{"compound": "CaSc2Te4", "space_group": "C2/m, no. 12", "system": "temperature: 300", "method": "Boltzmann equation in r2SCAN+rVV10", "direction-averaged lattice thermal conductivity κ_L at 300 K from dispersion-corrected r2SCAN [W/mK]": 3.74, "lowest directional κ_L at 300 K (r2SCAN, phonon BTE) [W/mK]": 2.30, "κ_L anisotropy (max/min) at 300 K from the r²SCAN phonon BTE": 2.22, "mean phonon Γ/ω at 300 K (r2SCAN BTE) [%]": 1.72, "coherence fraction κ_C/(κ_P + κ_C) at 300 K from r2SCAN BTE calculations [%]": 3.06}
{"compound": "zinc-blende CdTe", "space_group": "F-43m", "system": "temperature: 300", "method": "Boltzmann equation in r2SCAN+rVV10", "direction-averaged lattice thermal conductivity κ_L at 300 K from dispersion-corrected r2SCAN [W/mK]": 5.49, "lowest directional κ_L at 300 K (r2SCAN, phonon BTE) [W/mK]": 5.49, "κ_L anisotropy (max/min) at 300 K from the r²SCAN phonon BTE": 1.00, "mean phonon Γ/ω at 300 K (r2SCAN BTE) [%]": 2.73, "coherence fraction κ_C/(κ_P + κ_C) at 300 K from r2SCAN BTE calculations [%]": 1.61, "observed": "thermal conductivity 5.714 W/(m K) (295 K, photopyroelectric)"}
{"compound": "CuCd2AlTe4", "space_group": "I-4, no. 82", "system": "temperature: 300", "method": "Boltzmann equation in r2SCAN+rVV10", "direction-averaged lattice thermal conductivity κ_L at 300 K from dispersion-corrected r2SCAN [W/mK]": 4.55, "lowest directional κ_L at 300 K (r2SCAN, phonon BTE) [W/mK]": 4.27, "κ_L anisotropy (max/min) at 300 K from the r²SCAN phonon BTE": 1.10, "mean phonon Γ/ω at 300 K (r2SCAN BTE) [%]": 1.60, "coherence fraction κ_C/(κ_P + κ_C) at 300 K from r2SCAN BTE calculations [%]": 2.00}
{"compound": "La4Te7", "space_group": "P-4b2", "system": "temperature: 300", "method": "Boltzmann equation in r2SCAN+rVV10", "remark": "without scattering by electrons; metallic, and in good metals electrons carry most of the heat; the lattice part leaves out scattering by electrons, so may be too high", "direction-averaged lattice thermal conductivity κ_L at 300 K from dispersion-corrected r2SCAN [W/mK]": 2.11, "lowest directional κ_L at 300 K (r2SCAN, phonon BTE) [W/mK]": 2.03, "κ_L anisotropy (max/min) at 300 K from the r²SCAN phonon BTE": 1.06}
{"compound": "CuIn3P2Se2", "space_group": "P-4m2, no. 115", "system": "temperature: 300", "method": "Boltzmann equation in r2SCAN+rVV10", "direction-averaged lattice thermal conductivity κ_L at 300 K from dispersion-corrected r2SCAN [W/mK]": 10.17, "lowest directional κ_L at 300 K (r2SCAN, phonon BTE) [W/mK]": 7.77, "κ_L anisotropy (max/min) at 300 K from the r²SCAN phonon BTE": 1.47, "mean phonon Γ/ω at 300 K (r2SCAN BTE) [%]": 2.17, "coherence fraction κ_C/(κ_P + κ_C) at 300 K from r2SCAN BTE calculations [%]": 0.76}
{"compound": "MgCdSe2", "space_group": "I-42d", "system": "temperature: 300", "method": "Boltzmann equation in r2SCAN+rVV10", "direction-averaged lattice thermal conductivity κ_L at 300 K from dispersion-corrected r2SCAN [W/mK]": 5.18, "lowest directional κ_L at 300 K (r2SCAN, phonon BTE) [W/mK]": 5.17, "κ_L anisotropy (max/min) at 300 K from the r²SCAN phonon BTE": 1.00, "mean phonon Γ/ω at 300 K (r2SCAN BTE) [%]": 1.20, "coherence fraction κ_C/(κ_P + κ_C) at 300 K from r2SCAN BTE calculations [%]": 2.07}
{"compound": "MgBe2Te3", "space_group": "Cc", "system": "temperature: 300", "method": "Boltzmann equation in r2SCAN+rVV10", "direction-averaged lattice thermal conductivity κ_L at 300 K from dispersion-corrected r2SCAN [W/mK]": 15.4, "lowest directional κ_L at 300 K (r2SCAN, phonon BTE) [W/mK]": 14.81, "κ_L anisotropy (max/min) at 300 K from the r²SCAN phonon BTE": 1.08, "mean phonon Γ/ω at 300 K (r2SCAN BTE) [%]": 0.53, "coherence fraction κ_C/(κ_P + κ_C) at 300 K from r2SCAN BTE calculations [%]": 0.80}
{"compound": "CuCd2GaTe4", "space_group": "I-4", "system": "temperature: 300", "method": "Boltzmann equation in r2SCAN+rVV10", "direction-averaged lattice thermal conductivity κ_L at 300 K from dispersion-corrected r2SCAN [W/mK]": 4.6, "lowest directional κ_L at 300 K (r2SCAN, phonon BTE) [W/mK]": 4.27, "κ_L anisotropy (max/min) at 300 K from the r²SCAN phonon BTE": 1.12, "mean phonon Γ/ω at 300 K (r2SCAN BTE) [%]": 1.74, "coherence fraction κ_C/(κ_P + κ_C) at 300 K from r2SCAN BTE calculations [%]": 2.13}
{"compound": "GdH2Cl", "space_group": "R-3m, no. 166", "method": "Boltzmann equation in r2SCAN+rVV10", "remark": "without scattering by spins", "direction-averaged lattice thermal conductivity κ_L at 300 K from dispersion-corrected r2SCAN [W/mK]": 13.8}
{"compound": "ZnInAsTe", "space_group": "Pmn21", "system": "temperature: 300", "method": "Boltzmann equation in r2SCAN+rVV10", "direction-averaged lattice thermal conductivity κ_L at 300 K from dispersion-corrected r2SCAN [W/mK]": 11.53, "lowest directional κ_L at 300 K (r2SCAN, phonon BTE) [W/mK]": 10.67, "κ_L anisotropy (max/min) at 300 K from the r²SCAN phonon BTE": 1.22, "mean phonon Γ/ω at 300 K (r2SCAN BTE) [%]": 1.31, "coherence fraction κ_C/(κ_P + κ_C) at 300 K from r2SCAN BTE calculations [%]": 0.70}
{"compound": "CuHg2AlTe4", "space_group": "I-4, no. 82", "system": "temperature: 300", "method": "Boltzmann equation in r2SCAN+rVV10", "direction-averaged lattice thermal conductivity κ_L at 300 K from dispersion-corrected r2SCAN [W/mK]": 1.18, "lowest directional κ_L at 300 K (r2SCAN, phonon BTE) [W/mK]": 1.14, "κ_L anisotropy (max/min) at 300 K from the r²SCAN phonon BTE": 1.10, "mean phonon Γ/ω at 300 K (r2SCAN BTE) [%]": 4.20, "coherence fraction κ_C/(κ_P + κ_C) at 300 K from r2SCAN BTE calculations [%]": 5.82}
{"compound": "InSCl", "space_group": "Pmmn, no. 59", "system": "temperature: 300", "method": "Boltzmann equation in r2SCAN+rVV10", "direction-averaged lattice thermal conductivity κ_L at 300 K from dispersion-corrected r2SCAN [W/mK]": 4.97, "lowest directional κ_L at 300 K (r2SCAN, phonon BTE) [W/mK]": 1.11, "κ_L anisotropy (max/min) at 300 K from the r²SCAN phonon BTE": 7.88, "mean phonon Γ/ω at 300 K (r2SCAN BTE) [%]": 3.00, "coherence fraction κ_C/(κ_P + κ_C) at 300 K from r2SCAN BTE calculations [%]": 2.00}